[r²SCAN+rVV10] AlBi12O20 (I23): E_form = -1.5 eV per atom
[r²SCAN+rVV10] imiterite (HgAg2S2) (P21/c): E_form = -0.2 eV per atom
[r²SCAN] Ru6Bi4O19 (R3), non-spin-polarized: E_form = -1.1 eV per atom
[HSE] NbLaNaKO5 (P4/nmm): E_form = -2.8 eV per atom
[r²SCAN+rVV10] Sn6CsTe8 (Immm): E_form = -0.4 eV per atom
[r²SCAN] β′-AgZn (Pm-3m): E_form = 0.0 eV per atom; vs experimental value: formation enthalpy = -13 kJ/mol
[r²SCANh] DyO4N (Aem2): E_form = -1.8 eV per atom
[r²SCAN] NiThGe3 (P2/m): E_form = -0.6 eV per atom
[r²SCAN] In3Cd3Sc2 (Pmmm): E_form = -0.4 eV per atom
[r²SCAN+rVV10] AlZnPSe (Pca21): E_form = -0.8 eV per atom
[r²SCAN] Nb2SbO6F (Imma): E_form = -2.4 eV per atom
[r²SCAN] Al5Pt (Cmmm): E_form = -0.3 eV per atom
[r²SCAN] W2Sr2N5 (C2/m): E_form = -0.9 eV per atom
[r²SCAN] Li2HgSiTe4 (I-42m): E_form = -0.5 eV per atom
[r²SCAN+rVV10] Bi2LaLi3 (P-3m1): E_form = -0.9 eV per atom
[r²SCAN] CaAg10Zn2 (Fmmm): E_form = -0.1 eV per atom
[r²SCAN] Cu3Li2Si (R-3m): E_form = -0.2 eV per atom
[r²SCAN+U] CaMoO3 (Pnma): E_form = -2.6 eV per atom; vs experimental value: formation enthalpy = -1238 kJ/mol
[r²SCAN] Zn2HgCaS4 (I-42m): E_form = -1.0 eV per atom
[r²SCANh] ZnGeAsP (I212121): E_form = -0.3 eV per atom
[GGA-PBEsol] SrMg9Al3 (C2/m): E_form = -0.1 eV per atom
[r²SCAN] V2U2O11 (P21/c): E_form = -2.9 eV per atom
[r²SCAN] TiSc3N4 (Cmmm): E_form = -2.1 eV per atom
[r²SCAN+rVV10] BiSr3N (Pm-3m): E_form = -1.1 eV per atom